Calculated properties

* trigonal CsNbTeO₆ (P312): r2SCAN+rVV10 calculated electronic band gap 2.47 eV
* hexagonal AgCu₆Si (P6̄m2): DFT (PBEsol) calculated electronic band gap 0.00 eV
* tetragonal lanthanum oxide bromide (P4/nmm): DSH calculated electronic band gap 6.35 eV [measured: band gap 5.35 eV (powder, diffuse reflectance)]
* orthorhombic ordered MgTe₀.₇₅Se₀.₂₅ (Amm2): DFT-LDA calculated electronic band gap 1.71 eV
* rhombohedral CsYIn₂Br₆ (R3), in the CsLaIn₂Br₆ lattice: evGW0@r2SCAN calculated electronic band gap 5.49 eV
* rhombohedral Ge₂Sb₂S₂Te₃ (R3m): OFR2 calculated electronic band gap 0.49 eV
* hexagonal KLuO₂ (P6₃/mmc): PBEsol0 calculated electronic band gap 6.01 eV
* orthorhombic V₂BC (Amm2): DFT (PBEsol) calculated electronic band gap 0.00 eV